Computed values

1. K2ClI (P4/mmm): HSE06@PBE theoretical VBM–CBM gap 5.24 eV
2. RuNiGe2 (P21), -2.4% biaxial strain in the (010) plane, other dimensions held: PBEsol theoretical VBM–CBM gap 0.00 eV
3. Sn4GeSi3 (R3m), -0.5% biaxial strain in the (0001) plane: r2SCAN theoretical VBM–CBM gap 0.00 eV
4. SrCuO2 (Cmcm): PBE+D3(BJ) theoretical VBM–CBM gap 0.00 eV; vs experiment: optical gap = 1.42 eV (roughly, for light polarised along the Cu–O chains, at 300 K, by optical absorption and photoreflectance, on a single crystal)
5. Ni5Zn4Si (P4/mmm): PBE theoretical VBM–CBM gap 0.00 eV
6. Ga3PAs2 (Imm2), on the lattice of In3PAs2: r²SCAN+D3(BJ) theoretical VBM–CBM gap 0.00 eV
7. MgPbO2, 2D sheet, +4% biaxial strain in its plane: HSE06@PBE theoretical VBM–CBM gap 2.73 eV
8. In4AsP3 (P-43m): HSE06 theoretical VBM–CBM gap 0.78 eV
9. VWN2 (P-3m1): r2SCAN theoretical VBM–CBM gap 0.00 eV
10. Sr2MgMoO6 (I4/m), +2.4% uniaxial strain along [100]: PBE theoretical VBM–CBM gap 2.28 eV; vs experiment: unstrained Sr2MgMoO6 (I4/m): band gap = 2.7 eV (powder, diffuse reflectance)
11. WMoSe4, 2D sheet: GFN1-xTB (tight binding) theoretical VBM–CBM gap 0.00 eV
12. SnSi2O6 (C2), -0.5% uniaxial strain along [100]: PBE0@PBE theoretical VBM–CBM gap 5.84 eV